HSE06@PBE run on ordered Al0.5In0.25Ga0.25Se, two-dimensional (2D) nanosheet (remark: doubtful) finished: electron affinity = 3.56 eV
GGA-PBE run on AuCo2Mn (1 1 0) surface (Pmm2, no. 25), 6.4 Å film finished: mean nearest-neighbour distance = 2.449 Å, distance between the top and bottom atomic planes of the slab = 4.504 Å, minimum interatomic distance = 2.299 Å
PET-MAD-S 1.6 (machine-learned potential) run on CaCuP (P63/mmc), Mg substituting for Cu, 1 in 8 finished: substitution energy E_sub = 0.58 eV
GGA-PBE run on Ti5C2N3 (C2/m) finished: DOS near EF (about ±0.4 eV) = 0.334 states/eV per atom
DFT-LDA run on ZnTe (F-43m), (110) surface, 13.1 Å film finished: VBM depth below vacuum = 5.40 eV; vs experiment: ionisation energy = 5.75 eV ((110) face)
r2SCAN meta-GGA run on MnSe (manganese selenide) (R-3m, no. 166) finished: highest spin magnetic moment among all atomic sites = 4.349 Bohr magnetons
DFT-LDA run on Ni2CoFeB2 (1 1 0) surface (Fmm2, no. 42), 5.4 Å film finished: calculated energy band gap = 0.00 eV
GGA-PBEsol run on D019 GaTi3 (P6_3/mmc, no. 194), substitutional Al on the Ga site (AlGa), 1 in 6 finished: substitution energy E_sub = 0.30 eV
GGA-PBEsol run on K2GeF6 (potassium hexafluorogermanate) (P-3, no. 147), neutral F monovacancy (VF), 27-atom cell, from the pure elements finished: formation energy E_f = 4.91 eV
PET-OMAD-S (machine-learned potential) run on Ga2Se2S (P1, no. 1), neutral S monovacancy (VS) (site 2 of 2), 30-atom cell, from the pure elements finished: formation energy E_f = 2.72 eV
vdW-DF-cx run on B1 indium phosphide (0 0 1) surface, 16.4 Å film finished: workfunction = 4.73 eV; vs experiment: InP (zincblende, F-43m): work function = 4.65 eV (5e+15 carriers per cm³, 300 K, n-type, photoemission)
PET-MAD-S 1.6 (machine-learned potential) run on ordered AgMg2GaSe3.5S0.5 (Pm, no. 6) finished: polycrystalline transverse sound velocity = 2.021 km/s, elastic Debye temperature θD = 230.6 K
r2SCAN+D3(BJ) run on ordered Mg0.5Zn0.5O (I2_12_12_1, no. 24), substitutional Ga on the Zn site (GaZn), under -1% of biaxial strain in the (100) plane, 1 in 8 (remark: doubtful: it includes the strain energy of another functional's geometry) finished: substitution energy E_sub = 0.55 eV
revPBE+D3(BJ) run on Cd4SeS3 (P-43m) finished: largest normal-mode wavenumber at the simulation cell's Brillouin-zone center = 282.4 cm^-1, mixing energy relative to CdSe and CdS in the F-43m structure = 4.161 meV atom⁻¹
DFT-LDA run on Sb (antimony), thin (10-11)-oriented layer, about 11 Å thick, with Sn for the outermost Sb finished: calculated energy band gap = 0.00 eV
GGA-PBE run on Pb3SSe2 (11-20) surface (P-3m1, no. 164), 8.7 Å film finished: electron affinity = 3.47 eV